Calculated properties

| crystal | space group | functional | average volume per atom [Å3/atom] | experiment |
|---|---|---|---|---|
| In2Ga3ScN6 | Pm | GFN1-xTB (tight binding) | 13 | - |
| MgO | - | rigid-ion Morse (force field) | 10 | volume = 9.44 Å³/atom (diffraction) |
| rhombohedral ordered Cd<sub>0.5</sub>Zn<sub>0.5</sub>O | R-3m | SevenNet-l3i5 (machine-learned potential) | 12 | - |
| trigonal ordered Mg<sub>0.25</sub>Hg<sub>0.75</sub>O | P3m1 | DFT-LDA | 15 | - |
| Co | Fm-3m | PET-OMat-S (machine-learned potential) | 11 | volume = 11.13 Å³/atom (diffraction) |
| tetragonal LaRh<sub>2</sub>As<sub>2</sub> | P4/nmm | DFT (PBE) | 19 | - |
| rhombohedral ordered Ga<sub>0.4</sub>In<sub>0.6</sub>As | R3m | PET-OMat-S+D3(BJ) (machine-learned potential) | 26 | - |
| cubic KRbHfCl<sub>6</sub> | F-43m | SevenNet-0 (machine-learned potential) | 30 | - |
| hexagonal MgCdZnTe<sub>3</sub> | P6<sub>3</sub>mc | MACE-MPA-0+D3(BJ) (machine-learned potential) | 32 | - |
| ilmenite NaBiO<sub>3</sub> | R-3 | SevenNet-l3i5 (machine-learned potential) | 15 | volume = 14.30 Å³/atom (diffraction) |
| tetragonal Mg<sub>2</sub>BiSbN<sub>4</sub> | I-4m2 | DFT (PBEsol) | 12 | - |
| trigonal FePtNi | P3m1 | DFT (PBEsol) | 13 | - |
| orthorhombic Hf<sub>2</sub>SnGeO<sub>8</sub> | Immm | SevenNet-0+D3(BJ) (machine-learned potential) | 12 | - |
| rhombohedral B<sub>2</sub>NP | R3m | PET-OMat-S (machine-learned potential) | 9 | - |
| MgScInC2 | P-4m2 | rSCAN | 16 | - |
| orthorhombic HfPtGe<sub>2</sub> | Pmn2<sub>1</sub> | DFT (PBE) | 18 | - |
| triclinic SnPbGe<sub>2</sub>Bi<sub>4</sub>Te<sub>10</sub> | P1 | PET-OMAD-S (machine-learned potential) | 33 | - |
| B2 CsBr | - | DFT (PBEsol) | 38 | - |
| Cu2WS2Se2 | Fmm2 | PBE+D3(BJ) | 22 | - |
| BaSrTi2O6 | Fm-3m | SevenNet-0 (machine-learned potential) | 13 | - |
| MoSSe | P63mc | DFT-LDA | 18 | - |
| HfTiO4 | I41/a | PBEsol+U | 11 | - |
| rhombohedral ZnGePAs | R3m | SevenNet-0 (machine-learned potential) | 22 | - |
| monoclinic ordered Sn<sub>0.5</sub>Si<sub>0.5</sub>O<sub>2</sub> | P2<sub>1</sub> | DFT (PBE) | 17 | - |
| tetragonal ordered LuHg<sub>0.5</sub>Cd<sub>0.5</sub> | I4/mmm | MACE-MPA-0 (machine-learned potential) | 24 | - |
| orthorhombic ordered Zr<sub>0.5</sub>Ti<sub>0.5</sub>Si<sub>2</sub> | Amm2 | PET-OMat-S (machine-learned potential) | 16 | - |
| monoclinic ordered Sn<sub>0.25</sub>Si<sub>0.25</sub>Ge<sub>0.5</sub> | Cm | GFN1-xTB (tight binding) | 27 | - |
| hexagonal Lu<sub>5</sub>Sc<sub>3</sub>Te | P-62m | DFT (PBE) | 27 | - |
| monteponite (CdO) | - | DFT (PBE) | 13 | volume = 12.95 Å³/atom (diffraction) |
| Au4Pd2InBi | P4/mmm | DFT (PBEsol) | 18 | - |
| monoclinic Pd<sub>2</sub>Ni<sub>3</sub> | C2/m | DFT (PBE) | 13 | - |
| InAs | - | DFT (PBEsol) | 28 | volume = 27.79 Å³/atom (diffraction) |